Calculated properties

Q: What does GGA-PBEsol give for rhombohedral ordered ScIn$_{0.5}$Ga$_{0.5}$O$_3$ (R3) (+1.2% strain applied along the [11$\bar{2}$0] axis)?
A: The unit-cell parameter a is 5.270 Å, the lattice constant c is 14.14 Å, the density is 5.384 g cm⁻³, the average nearest-neighbor distance ⟨d$_{NN}$⟩ is 2.019 Å, the shortest bond length from In to its first coordination sphere is 2.128 Å and the largest In–ligand distance in the first coordination shell is 2.278 Å.

Q: What does GGA-PBE give for cubic nickel disilicide (NiSi$_2$) (Fm$\bar{3}$m) (8 GPa)?
A: The unit-cell parameter a is 5.355 Å, the density is 4.968 g cm⁻³, the average nearest-neighbor distance ⟨d$_{NN}$⟩ is 2.319 Å, the shortest bond length from Si to its first coordination sphere is 2.319 Å, the largest Si–ligand distance in the first coordination shell is 2.319 Å and the ΔV/V$_0$ is -4.835 %.
As measured, NiSi2 (C1 (CaF2 type), Fm-3m) at ambient pressure has a = 5.41 Å and a density of 4.84 g/cm³.

Task: estimate the GGA-PBE result for monoclinic ordered NiSi$_{0.25}$Ge$_{0.75}$ (Pm) (under biaxial strain of -1% in the (001) plane).
Answer: unit-cell parameter a 5.301 Å, lattice constant b 3.409 Å, lattice constant c 5.863 Å, density 7.535 g cm⁻³, average nearest-neighbor distance ⟨d$_{NN}$⟩ 2.332 Å and shortest bond length from Ge to its first coordination sphere 2.344 Å

Q: What does GGA-PBEsol give for LaLuO3 (P3m1) (+1.5% uniaxial strain along [11-20])?
A: The unit-cell parameter a is 3.707 Å, the lattice constant c is 5.855 Å, the density is 8.506 g cm⁻³, the average nearest-neighbor distance ⟨d$_{NN}$⟩ is 2.250 Å, the shortest bond length from La to its first coordination sphere is 2.319 Å and the largest La–ligand distance in the first coordination shell is 2.621 Å.

Task: estimate the GGA-PBE result for tetragonal ordered Ta$_{0.75}$Nb$_{0.25}$Ru (I4/mmm) (16 GPa).
Answer: unit-cell parameter a 4.255 Å, lattice constant c 13.38 Å, density 14.26 g cm⁻³, average nearest-neighbor distance ⟨d$_{NN}$⟩ 2.681 Å, shortest bond length from Ru to its first coordination sphere 2.656 Å and largest Ru–ligand distance in the first coordination shell 3.186 Å

Q: What does GGA-PBEsol give for defect chalcopyrite HgAl$_2$Te$_4$ (2 GPa)?
A: The unit-cell parameter a is 5.995 Å, the lattice constant c is 11.63 Å, the density is 6.080 g cm⁻³ and the average nearest-neighbor distance ⟨d$_{NN}$⟩ is 2.635 Å.
As measured, HgAl2Te4 (defect chalcopyrite, I-4) at ambient pressure has a = 6.004, c = 12.11 Å (298 K, structure assignment uncertain) and a density of 5.81 g/cm³ (structure assignment marked uncertain).

Task: estimate the PBE+U result for trigonal Eu$_2$TiNi$_3$ (P$\bar{3}$).
Answer: unit-cell parameter a 7.401 Å and lattice constant c 7.837 Å

Task: estimate the GGA-PBE result for tetragonal HfTi$_2$N$_3$ (I4/mmm) (under biaxial strain of +0.75% in the (001) plane).
Answer: unit-cell parameter a 3.114 Å, lattice constant c 13.08 Å, density 8.279 g cm⁻³, average nearest-neighbor distance ⟨d$_{NN}$⟩ 2.107 Å, shortest bond length from Hf to its first coordination sphere 2.198 Å and largest Hf–ligand distance in the first coordination shell 2.202 Å

Q: What does GGA-PBE give for beta′-CuZn?
A: The unit-cell parameter a is 2.959 Å, the density is 8.261 g cm⁻³, the average nearest-neighbor distance ⟨d$_{NN}$⟩ is 2.563 Å, the shortest bond length from Zn to its first coordination sphere is 2.563 Å and the largest Zn–ligand distance in the first coordination shell is 2.563 Å.
Measurements on CuZn (Pm-3m) find a = 2.945 Å (CsCl type) and a density of 8.32 g/cm³ (zhanghengite, calculated from X-ray cell).

Q: What does PBE+D3(BJ) give for ZrTi2SnTe8 (C2/m)?
A: The unit-cell parameter a is 12.59 Å, the lattice constant b is 7.814 Å, the lattice constant c is 9.232 Å, the density is 6.539 g cm⁻³, the average nearest-neighbor distance ⟨d$_{NN}$⟩ is 2.795 Å and the lattice parameter β (conventional cell) is 132.1 deg.

Task: estimate the GGA-PBE result for tetragonal CsSnClI$_2$ (P4/mmm).
Answer: unit-cell parameter a 6.353 Å, lattice constant c 5.560 Å, density 4.003 g cm⁻³, average nearest-neighbor distance ⟨d$_{NN}$⟩ 3.227 Å, shortest bond length from I to its first coordination sphere 3.176 Å and largest I–ligand distance in the first coordination shell 3.176 Å

Q: What does GGA-PBE give for tetragonal GeSc$_2$Te$_4$ (I$\bar{4}$m2)?
A: The unit-cell parameter a is 5.909 Å, the lattice constant c is 11.72 Å, the density is 5.462 g cm⁻³ and the average nearest-neighbor distance ⟨d$_{NN}$⟩ is 2.911 Å.

Q: What does PBE+U give for SrCaV2O6 (Cmcm)?
A: The unit-cell parameter a is 7.770 Å, the lattice constant b is 7.680 Å and the lattice constant c is 7.790 Å.

Q: What does GGA-PBEsol give for hexagonal Mg$_7$Al (P$\bar{6}$m2) (remark: doubtful: the k-mesh, or the interpolation on it, may be too coarse)?
A: The unit-cell parameter a is 6.306 Å and the lattice constant c is 5.008 Å.

Task: estimate the GGA-PBE result for tetragonal SrTi$_2$HfO$_6$ (P4/mmm).
Answer: unit-cell parameter a 3.905 Å, lattice constant c 7.705 Å, density 6.471 g cm⁻³ and average nearest-neighbor distance ⟨d$_{NN}$⟩ 2.076 Å

Q: What does GGA-PBEsol give for MnCoNi6 (Pmm2)?
A: The unit-cell parameter a is 4.009 Å, the lattice constant b is 4.935 Å, the lattice constant c is 4.289 Å, the density is 9.119 g cm⁻³ and the average nearest-neighbor distance ⟨d$_{NN}$⟩ is 2.439 Å.

Task: estimate the GGA-PBE result for WZ indium monophosphide.
Answer: unit-cell parameter a 4.206 Å, lattice constant c 6.901 Å, density 4.578 g cm⁻³ and average nearest-neighbor distance ⟨d$_{NN}$⟩ 2.578 Å
Experimentally, InP (F-43m) has a density of 4.79 g/cm³ (theoretical density). Experimentally, InP (P63mc) has a = 4.142, c = 6.801 Å (nanostructure, X-ray diffraction).

Task: estimate the GGA-PBEsol result for trigonal ordered In$_{0.5}$Ga$_{0.25}$Al$_{0.25}$Sb (P3m1).
Answer: unit-cell parameter a 4.463 Å, lattice constant c 14.70 Å, density 5.325 g cm⁻³, average nearest-neighbor distance ⟨d$_{NN}$⟩ 2.715 Å, shortest bond length from Ga to its first coordination sphere 2.657 Å and largest Ga–ligand distance in the first coordination shell 2.706 Å

Task: estimate the r2SCAN meta-GGA result for HfTi3N4 (C2/m) (+4.5% biaxial strain in the (001) plane).
Answer: unit-cell parameter a 10.55 Å, lattice constant b 3.193 Å, lattice constant c 5.180 Å, density 7.315 g cm⁻³, average nearest-neighbor distance ⟨d$_{NN}$⟩ 2.116 Å and shortest bond length from N to its first coordination sphere 2.080 Å

Task: estimate the GGA-PBEsol result for trigonal GaAlCO (P3m1) (20 GPa).
Answer: unit-cell parameter a 3.193 Å, lattice constant c 4.846 Å, density 4.839 g cm⁻³, average nearest-neighbor distance ⟨d$_{NN}$⟩ 1.860 Å, shortest bond length from Al to its first coordination sphere 1.865 Å and largest Al–ligand distance in the first coordination shell 1.888 Å

Q: What does GGA-PBEsol give for orthorhombic HfZr$_2$O$_6$ (Immm)?
A: The unit-cell parameter a is 3.572 Å, the lattice constant b is 5.052 Å, the lattice constant c is 10.71 Å, the density is 7.848 g cm⁻³, the average nearest-neighbor distance ⟨d$_{NN}$⟩ is 2.180 Å and the shortest bond length from Zr to its first coordination sphere is 2.191 Å.

Q: What does r2SCAN+D3(BJ) give for triclinic ordered BeI$_{1.25}$Br$_{0.75}$ (P1) (0.5 GPa)?
A: The unit-cell parameter a is 6.805 Å, the lattice constant b is 6.822 Å, the lattice constant c is 8.208 Å, the density is 4.128 g cm⁻³, the average nearest-neighbor distance ⟨d$_{NN}$⟩ is 2.282 Å and the shortest bond length from Be to its first coordination sphere is 2.189 Å.

Task: estimate the r2SCAN meta-GGA result for monoclinic ordered Sc$_{0.4}$In$_{0.4}$Al$_{0.2}$N (C2/m) (-0.75% strain applied along the [010] axis).
Answer: unit-cell parameter a 10.60 Å, lattice constant b 3.160 Å, lattice constant c 7.782 Å, density 6.113 g cm⁻³, average nearest-neighbor distance ⟨d$_{NN}$⟩ 2.181 Å and shortest bond length from In to its first coordination sphere 2.235 Å

Task: estimate the GGA-PBE result for tetragonal Ta$_2$Nb$_2$CuAgAl$_{10}$ (I4/mmm) (under biaxial strain of +2% in the (001) plane).
Answer: unit-cell parameter a 5.592 Å, lattice constant c 17.05 Å, density 6.162 g cm⁻³, average nearest-neighbor distance ⟨d$_{NN}$⟩ 2.779 Å, shortest bond length from Nb to its first coordination sphere 2.796 Å and largest Nb–ligand distance in the first coordination shell 2.970 Å

Q: What does GGA-PBEsol give for Mg10AlAs (Amm2) (-2.4% uniaxial strain along [010])?
A: The unit-cell parameter a is 10.22 Å, the lattice constant b is 3.109 Å, the lattice constant c is 15.81 Å, the density is 2.280 g cm⁻³, the average nearest-neighbor distance ⟨d$_{NN}$⟩ is 2.992 Å and the shortest bond length from Mg to its first coordination sphere is 2.905 Å.

Task: estimate the GGA-PBEsol result for TiVO4 (Pnc2) (-3.6% biaxial strain in the (100) plane).
Answer: unit-cell parameter a 5.012 Å, lattice constant b 4.317 Å, lattice constant c 5.243 Å, density 4.767 g cm⁻³, average nearest-neighbor distance ⟨d$_{NN}$⟩ 1.849 Å and shortest bond length from V to its first coordination sphere 1.844 Å

Task: estimate the GGA-PBE result for monoclinic CoPd$_2$Au$_2$Cu (Pm) (under biaxial strain of -1% in the (001) plane).
Answer: unit-cell parameter a 4.868 Å, lattice constant b 2.767 Å, lattice constant c 6.684 Å, density 13.45 g cm⁻³, average nearest-neighbor distance ⟨d$_{NN}$⟩ 2.631 Å and shortest bond length from Pd to its first coordination sphere 2.575 Å

Q: What does rev-vdW-DF2 give for 1T-titanium(IV) selenide (under biaxial strain of -1.6% in the (0001) plane)?
A: The unit-cell parameter a is 3.464 Å, the lattice constant c is 6.048 Å, the density is 5.438 g cm⁻³, the average nearest-neighbor distance ⟨d$_{NN}$⟩ is 2.544 Å, the shortest bond length from Se to its first coordination sphere is 2.544 Å and the largest Se–ligand distance in the first coordination shell is 2.544 Å.
Experiment gives unstrained TiSe2 (CdI2 type, P-3m1) a = 3.548, c = 5.998 Å. Experiment gives unstrained TiSe2 (hexagonal, P-3m1) a density of 5.26 g/cm³.

Q: What does GGA-PBEsol give for CoPd (P-6m2) (+1.2% uniaxial strain along [11-20])?
A: The unit-cell parameter a is 2.651 Å, the lattice constant c is 4.176 Å, the density is 10.72 g cm⁻³, the average nearest-neighbor distance ⟨d$_{NN}$⟩ is 2.592 Å, the shortest bond length from Pd to its first coordination sphere is 2.592 Å and the largest Pd–ligand distance in the first coordination shell is 2.684 Å.

Q: What does GGA-PBEsol give for Pb2ZrNbO6 (P4/mmm)?
A: The unit-cell parameter a is 5.786 Å, the lattice constant c is 4.094 Å, the density is 8.416 g cm⁻³, the average nearest-neighbor distance ⟨d$_{NN}$⟩ is 2.191 Å and the d$_{min}$(Pb–any atom) is 2.893 Å.

Task: estimate the GGA-PBEsol result for BiScO3 (R3m) (at 2.5 GPa).
Answer: unit-cell parameter a 5.776 Å, lattice constant c 7.306 Å, density 7.125 g cm⁻³, average nearest-neighbor distance ⟨d$_{NN}$⟩ 2.039 Å and mean bond length between the Sc site and its 6 nearest neighbours 2.090 Å

Q: What does GGA-PBEsol give for orthorhombic ordered Ga$_{0.125}$Al$_{0.875}$ (Cmmm) (-3% strain applied along the [010] axis) (remark: doubtful: the k-mesh, or the interpolation on it, may be too coarse)?
A: The unit-cell parameter a is 8.195 Å, the lattice constant c is 2.860 Å, the average nearest-neighbor distance ⟨d$_{NN}$⟩ is 2.748 Å, the shortest bond length from Al to its first coordination sphere is 2.743 Å, the largest Al–ligand distance in the first coordination shell is 2.876 Å and the average Poisson strain is 0.841 %.